First-principles data

SBr (Aea2, no. 41) by HISS+SOC => theoretical smallest direct gap 3.970 eV
In2GaAlO6 (P-6m2, no. 187), +1.6% biaxial strain parallel to (0001) by LDA => theoretical smallest direct gap 1.980 eV
cubic WO3, (111) in-plane biaxial strain of +3.6%, no out-of-plane cell relaxation by DD-PBE0 => theoretical smallest direct gap 2.244 eV; vs measured: unstrained WO3 (P21/c): smallest direct gap 3.5 eV (direct optical gap, photoelectrochemical)
ZrGeO4 (Cmmm, no. 65), (001) in-plane biaxial strain of +3%, no out-of-plane cell relaxation by DD-PBE0 => theoretical smallest direct gap 3.285 eV
Ba2MgS3 (P-3m1), on the lattice of Sr2MgS3 by SCAN => theoretical smallest direct gap 2.424 eV
BeZn4S5 (I-4m2, no. 119), (001) in-plane biaxial strain of +2.4%, no out-of-plane cell relaxation by r2SCAN => theoretical smallest direct gap 2.905 eV
CsGaAsH (P3m1, no. 156), constrained to the CsGaPH lattice by LDA (VWN) => theoretical smallest direct gap 1.024 eV
In4Ga2P3As3 (P3m1, no. 156), under an applied pressure of 3 GPa by MGGAC => theoretical smallest direct gap 1.297 eV
CdHfN2 (R-3m, no. 166), -0.8% biaxial strain parallel to (0001) by PBEsol => theoretical smallest direct gap 2.186 eV
BaSrSn2S4 (P2/m, no. 10) by WC => theoretical smallest direct gap 1.109 eV
Zn3SSe2 (I-4m2, no. 119), +0.8% biaxial strain parallel to (001) by PBEsol => theoretical smallest direct gap 1.439 eV
Ga3SbN2 (Cmc21, no. 36) by TASK => theoretical smallest direct gap 2.019 eV
Rb4PdPtH4 (Cmmm, no. 65) by SCAN0 => theoretical smallest direct gap 2.599 eV
BeHg3S4 (I-42m, no. 121), +0.5% biaxial strain parallel to (001) by HISS => theoretical smallest direct gap 1.861 eV, energy relative to the unstrained cell 0.266 meV/atom, mean in-plane stress, positive in tension 0.388 GPa
Ag2Cu2TiS4 (I-42m, no. 121) by HISS => theoretical smallest direct gap 3.213 eV, hole mass (harmonic mean over directions) 1.020 m_e, shear modulus (Hill average) 22.51 GPa, Young's modulus (Hill average) 59.62 GPa, elastic constant C11 93.72 GPa, elastic constant C12 34.47 GPa
K2NiF4-type Ba2SnO4, uniaxial [100] strain of +4.5%, laterally clamped by GW (G0W0@HSE06) => theoretical smallest direct gap 4.968 eV
Ga2Al3P3As2 (R3m) by LDA => theoretical smallest direct gap 1.190 eV
Cd2SSe (P-4m2, no. 115), (110) in-plane biaxial strain of +4.5%, no out-of-plane cell relaxation by evGW@r²SCAN => theoretical smallest direct gap 1.495 eV
MgHgTe2 (P-4m2, no. 115), -1% biaxial strain parallel to (001) by B3LYP+SOC => theoretical smallest direct gap 1.239 eV, energy relative to the unstrained cell 0.932 meV/atom, mean in-plane stress, positive in tension -0.419 GPa
Li2GeMoN4 (I-4), +1% biaxial strain in the (001) plane by r2SCAN => theoretical smallest direct gap 2.000 eV
Ba2Te2SeS (P1, no. 1), (001) in-plane biaxial strain of +2.4%, no out-of-plane cell relaxation by HSE06 => theoretical smallest direct gap 1.649 eV, energy relative to the unstrained cell 8.514 meV/atom, mean in-plane stress, positive in tension 1.437 GPa
Ga5Al3Sb4As4 (Amm2), -3% uniaxial strain along [100] by B1WC => theoretical smallest direct gap 0.800 eV
LiBSnO4 (I-4) by QSGW => theoretical smallest direct gap 6.992 eV
Na2AgCuTe2 (P-6m2, no. 187) by PBE0 => theoretical smallest direct gap 1.838 eV
TlGeGaF6 (P3, no. 143), constrained to the TlSnGaF6 lattice by LDA => theoretical smallest direct gap 4.321 eV
BaSeBr (Immm), -4.5% uniaxial strain along [010], other dimensions held by PBEsol => theoretical smallest direct gap 1.608 eV
Al4SiC4 (P63mc, no. 186), -0.75% biaxial strain parallel to (0001) by LDA => theoretical smallest direct gap 1.799 eV; vs measured: unstrained Al4SiC4 (hexagonal wurtzite-type Al4SiC4, P63mc): smallest direct gap 3.2 eV (phase modulated spectroscopic ellipsometry)
ZrNBr (R-3m, no. 166) by QSGW => theoretical smallest direct gap 3.837 eV
CaTlSbBr2Cl4 (C2, no. 5), uniaxial strain ε = +1.5% along [001] by DD-r²SCANH => theoretical smallest direct gap 4.952 eV
LuAg2GaS4 (I-4, no. 82) by DD-RSH-CAM => theoretical smallest direct gap 3.485 eV
thortveitite-type Sc2Si2O7, +3% biaxial strain parallel to (100) by HSE06 => theoretical smallest direct gap 6.191 eV, energy relative to the unstrained cell 17.39 meV/atom, mean in-plane stress, positive in tension 8.001 GPa
Li5BrI4 (I4/mmm, no. 139) by HSE06 => theoretical smallest direct gap 5.289 eV